crystal	symmetry	method	remark	result	experimental value
zinc-blende InP	F-43m	GFN1-xTB (tight binding)	without LO-TO splitting	maximum zone-center phonon frequency (no LO-TO splitting) 332 1/cm	highest zone-centre phonon 306.9 cm⁻¹ (zinc blende (B3), confocal micro-Raman)
tetragonal HfNbC2 (hafnium niobium carbide)	P4/mmm	PBEsol	-	compression modulus 288 GPa	-